Calculated properties

At the r2SCAN meta-GGA level, a (001)-oriented slab of Co$_{2}$CuAl (~8 Å thick, indexed on the ordered crystal's axes) shows a magnetic moment of 0.82 μB per atom. According to DFT (PBEsol), SnSiGe$_{2}$ (11-20) (space group P3m1) (8.2 Å slab, dangling bonds saturated with H) has an electron affinity of 3.50 eV. At the DFT (PBEsol) level, a neutral Mo monovacancy ($\mathrm{V_{Mo}}$) in TaW$_{2}$Mo$_{2}$N$_{5}$ (space group P-6m2) (supercell size: 40 atoms) shows a density of states within about 0.4 eV of the Fermi level of 0.440 states/eV per atom. In experiments on Co (Fm-3m), a = 3.54 Å (fcc, 298 K) and the density is 8.8 g/cm³ (fcc, 298 K). According to DFT (PBE), face-centered cubic Co has a lattice constant a of 3.528 Å, a density of 8.911 g/cm³, a mean distance to the nearest neighbour of 2.495 Å and a shortest distance between two atoms of 2.495 Å. According to LAK, rhombohedral GeTe (11-20) (film thickness 10.4 Å) has an ionization energy of 4.81 eV. At the DFT (PBE) level, Sr$_{2}$AgAuBi$_{2}$ (11-20) (space group P-6m2) (film thickness 9.8 Å) shows a surface energy of 0.56 J/m². At the PBE+D3 level, NaCl-type LuSe (110) (film thickness 8.0 Å) shows a calculated band gap of 0.00 eV. According to DFT (PBE), YScAlN$_{3}$ (11-20) (space group P3m1) (film thickness 9.5 Å) has an electron affinity of 1.98 eV. At the DFT (PBE) level, BeZn$_{3}$O$_{4}$ (space group Cm) shows a shear modulus (Hill average) of 48.71 GPa and a Young's modulus (Hill average) of 130.7 GPa. In the lab, AlH3 (R-3c) shows an optical gap of 3.72 eV (powder, UV-vis diffuse reflectance absorption edge). At the DFT (PBEsol) level, AlH3 (space group Pnnm) shows a calculated widest gap near the Fermi level of 2.978 eV and a calculated gap between filled and empty levels of 2.978 eV. According to DFT (PBEsol), a neutral Cd-on-Zn antisite (site 2 of 3) in CdZnO2 (space group P3m1) (36-atom cell, from the pure elements) has a formation energy of 0.76 eV. According to DFT (PBEsol), Cs$_{2}$RbI$_{3}$ (110) (space group I4/mmm) (film thickness 3.8 Å) has an electron affinity of 1.49 eV. According to PBE+D3(BJ), a sheet of CdTeMoO6 (space group P-421m) (1 layer) has an ionization energy of 8.06 eV. At the r2SCAN meta-GGA level, the (100) surface of Li2Sn5 (space group P4/mbm) (10.2 Å film) shows a density of states within about 0.2 eV of the Fermi level of 0.469 states/eV per atom. At the DFT (PBE) level, GeSnSi4N8 (space group Pm) shows a mean distance from Si to its 4 nearest neighbours of 1.768 Å and a mean distance from Sn to its 4 nearest neighbours of 1.990 Å. At the DFT-LDA level, substitutional In on the Zr site ($\mathrm{In_{Zr}}$) in ZrWS$_{4}$ (space group P-6m2) (on 1 of 4 sublattice sites) (remark: doubtful: it includes the strain energy of another functional's geometry) shows a substitution energy of 3.92 eV.